[r2SCAN meta-GGA] Ba₂Pt₉B₆ (space group P6/mmm, #191): volume = 15.8 Å³/atom
[r2SCAN+rVV10] NO₂Br (space group Cmc2₁, #36): volume = 20.1 Å³/atom
[r2SCAN meta-GGA] MgBeSi2N4 (space group P21): volume = 9.5 Å³/atom
[r2SCAN meta-GGA] CoRuBe₂ (space group Fm3̄m, #225): volume = 9.9 Å³/atom
[r2SCAN+rVV10] NbNi₅I₂ (space group I4/mmm, #139): volume = 17.3 Å³/atom
[DFT (PBE)] Rb₃IrO₄ (space group I4/mmm, #139): volume = 20.9 Å³/atom
[r2SCAN meta-GGA] Ag2ZnGeS4 (space group Pmn21): volume = 21.5 Å³/atom
[r2SCAN+rVV10] USbSe (space group P4/nmm, #129): volume = 25.9 Å³/atom; vs measured: volume = 25.20 Å³/atom (diffraction)
[r2SCAN+U] RbK₂CrO₄ (space group I4̄2m, #121): volume = 18.8 Å³/atom
[r2SCAN+U] Ni₂O(PO₄) (space group I4₁/amd, #141): volume = 10.4 Å³/atom
[r2SCAN meta-GGA] NaAgS (space group P4222): volume = 23.3 Å³/atom
[r2SCAN meta-GGA] BaIBr (space group Pnma, #62): volume = 38.0 Å³/atom
[r2SCAN meta-GGA] CoNiAl₂ (space group P4/mmm, #123), ISPIN = 1: volume = 11.5 Å³/atom
[r2SCAN+U] NiTa2O6 (space group P21/c): volume = 11.4 Å³/atom; vs measured: NiTa2O6 (P42/mnm): volume = 11.33 Å³/atom (diffraction)
[r2SCAN meta-GGA] Co9H (space group P63mc): volume = 9.8 Å³/atom
[r2SCAN meta-GGA] La4Cu3IrO12 (space group P-1): volume = 12.2 Å³/atom
[DFT (PBE)] cubic CsClO4 (space group F-43m): volume = 22.3 Å³/atom; vs measured: volume = 21.01 Å³/atom (diffraction)
[r2SCAN meta-GGA] KEuTa₂O₆ (space group Fm3̄m, #225): volume = 12.9 Å³/atom
[r2SCAN+U] MnB₂O₄ (space group I4̄, #82): volume = 8.7 Å³/atom
[r2SCAN+U] LiCoO₂ (space group I4̄2d, #122): volume = 10.8 Å³/atom; vs measured: LiCoO2 (R-3m): volume = 8.06 Å³/atom (diffraction)
[DFT (PBE)] TaIrBe (space group Pnma): volume = 13.5 Å³/atom
[r2SCAN+rVV10] CsHoF4 (space group P4/mmm): volume = 21.4 Å³/atom
[r2SCAN meta-GGA] Y₅Ir₂ (space group C2/c, #15): volume = 26.4 Å³/atom
[r2SCAN meta-GGA] VClF₂ (space group I4₁/amd, #141): volume = 19.5 Å³/atom
[r2SCAN meta-GGA] LuBi2O4I (space group P4/mmm): volume = 18.2 Å³/atom; vs measured: volume = 17.89 Å³/atom (diffraction)
[r2SCAN meta-GGA] BiAu₃F₆ (space group Im3̄m, #229): volume = 30.3 Å³/atom
[r2SCAN+rVV10] NaAu₃Tl₂As₂ (space group R3m, #160): volume = 24.0 Å³/atom
[r2SCAN meta-GGA] LaNi₆P₂ (space group Cmcm, #63): volume = 13.6 Å³/atom
[DFT (PBE)] defect chalcopyrite HgAl₂Se₄: volume = 26.9 Å³/atom; vs measured: volume = 24.99 Å³/atom (diffraction)
[r2SCAN meta-GGA] Li₂RuSi (space group F4̄3m, #216): volume = 12.1 Å³/atom
[r2SCAN+U+rVV10] MnO(OH) (space group Cc, #9): volume = 9.2 Å³/atom; vs measured: MnO(OH) (Pnma): volume = 8.72 Å³/atom (diffraction)
[DFT (PBE)] Cs₅GdO₃Te (space group Cm, #8): volume = 38.7 Å³/atom